Simulation summary

Task: estimate the MS2 result for NbMo (Cmm2, No. 35).
Answer: N(E) within ~0.2 eV of E_F 0.680 states/eV per atom

Q: What does PBEsol give for L10 AuCu (P4/mmm, No. 123) (under uniaxial strain of +2% in the [110] direction, other dimensions fixed)?
A: The min. optical phonon freq. at Γ (imag. as negative) is 133.9 1/cm.

Task: estimate the WC result for CdB2C2 (Pnnm, No. 58) (remark: doubtful: the pseudopotential, basis or grid may have caused an error).
Answer: N(E) within ~0.4 eV of E_F 0.213 states/eV per atom

Task: estimate the PET-OMat-S (machine-learned potential) result for L12 Pt3Ag (Pm-3m, No. 221) (under uniaxial strain of -1% in the [110] direction).
Answer: mean atomic volume 15.9 Å^3/atom
Measurements on unstrained Pt3Ag (Pm-3m) find a volume of 14.83 Å³/atom (diffraction).

Q: What does r2SCAN give for HfZrB4 (Immm, No. 71) (in the HfTaB4 lattice)?
A: The electron-phonon resistivity at 300 K is 4.0 uOhm cm.

Q: What does r2SCAN give for LaPtSn2Si (I4mm, No. 107)?
A: The formation energy per atom is -0.73 eV per atom.

Task: estimate the HSE06 result for Pd3Si (Pm-3m, No. 221) (in the Ni3Si lattice).
Answer: N(E) within ~0.2 eV of E_F 0.154 states/eV per atom and avg. Fermi velocity v_F 3.575 10⁵ m/s

Q: What does PBEsol give for BaAl2SnO6 (R-3)?
A: The Debye temperature derived from elastic moduli is 461.9 K.

Task: estimate the SevenNet-l3i5 (machine-learned potential) result for A7 Sb (biaxial ε_∥ = +1%, (11-20) plane) (remark: without LO-TO splitting).
Answer: ω_max(Γ) 152 1/cm
Measurements on unstrained Sb (R-3m) find a highest zone-centre phonon of 150.8 cm⁻¹ (single crystal, 290 K, femtosecond pump-probe reflectivity).

Q: What does HSE06+D3(BJ) give for orthorhombic CuTe (biaxial ε_∥ = +4.5%, (001) plane)?
A: The min. optical phonon freq. at Γ (imag. as negative) is 71.64 1/cm.

Q: What does r2SCAN give for RbKAlF5 (Pmmm, No. 47) (sheared by +4.5% between the [010] and [100] axes)?
A: The static dielectric constant κ is 5.2.

Q: What does DD-RSH-CAM give for wurtzite ZnTe (P63mc) (+3% biaxial strain in the (11-20) plane, other dimensions held)?
A: The calculated minimum vertical band gap is 2.057 eV.
In experiments on ZnTe (P63mc), the band gap is 2.3 eV (nanostructure, micro-photoluminescence of single nanowires at room temperature).

Task: estimate the HSE06 result for Ge3Si2C (I-4m2, No. 119) (+1% (001) biaxial strain, out-of-plane dimension fixed) (remark: doubtful).
Answer: calculated bandgap energy 0.22 eV

Task: estimate the LDA result for Te2Se (P63mc, No. 186) (under uniaxial strain of +2% in the [1-100] direction).
Answer: mean atomic volume 28.9 Å^3/atom

Q: What does MS-PBEl give for Zr2Pt2S2Te5Se (Cm, No. 8) (remark: doubtful: it includes the strain energy of another functional's geometry)?
A: The formation energy per atom is -0.66 eV per atom.

Q: What does BLYP give for CdSnZn2Te4 (C2/m) (+3% biaxial strain in the (010) plane)?
A: The N(E) within ~0.2 eV of E_F is 0.179 states/eV per atom.